Formula	Symmetry	Case	Method	Result	lab value
In2GaSb3	P3m1	-	DFT-r2SCAN	lattice constant a 4.537 Å; lattice constant c 11.14 Å	-
Al1 In1 S3	P63/mmc	-	DFT (LDA)	lattice constant a 3.909 Å; lattice constant c 15.12 Å	-
Al3 Ga2 In1 N6	Cm	-	DFT-PBE	lattice constant a 11.92 Å; lattice constant b 3.222 Å; lattice constant c 7.662 Å	-
Ge1 O6 Si2	C2	aluminum at the silicon position, 1 in 8	DFT-PBE	lattice constant a 8.860 Å; lattice constant b 5.062 Å; lattice constant c 5.595 Å; mean distance from the doped site to its 4 nearest neighbours 1.749 Å; change in volume per atom 2.110 %	-
CaC2	Cmcm	-	DFT-PBE	lattice constant a 3.757 Å; lattice constant b 8.757 Å; lattice constant c 4.765 Å; density 2.716 g/cm³; mean distance to the nearest neighbour 1.809 Å; shortest distance between two atoms 1.399 Å	CaC2 (tetragonal, I4/mmm): density = 2.21 g/cm³
α-PbO2-type SnO2	Pbcn	-	DFT-PBE	lattice constant a 4.794 Å; lattice constant b 5.830 Å; lattice constant c 5.312 Å; density 6.742 g/cm³; mean distance to the nearest neighbour 2.066 Å; shortest distance between two atoms 2.066 Å	a = 4.714, b = 5.727, c = 5.214 Å (powder, X-ray diffraction, on the paper's own axes); SnO2 (cassiterite, P42/mnm): density = 7 g/cm³ (synthetic)
Cl3 I3 Ti2	Pm	-	PBE+D3(BJ)	lattice constant a 6.330 Å; lattice constant b 5.939 Å; lattice constant c 6.970 Å; density 4.117 g/cm³; mean distance to the nearest neighbour 2.541 Å; β of the conventional cell 116.2 °	-
Bi1 Sb3 Te6	Cm	-	DFT-PBEsol	lattice constant a 15.18 Å; lattice constant b 4.257 Å; lattice constant c 9.744 Å	-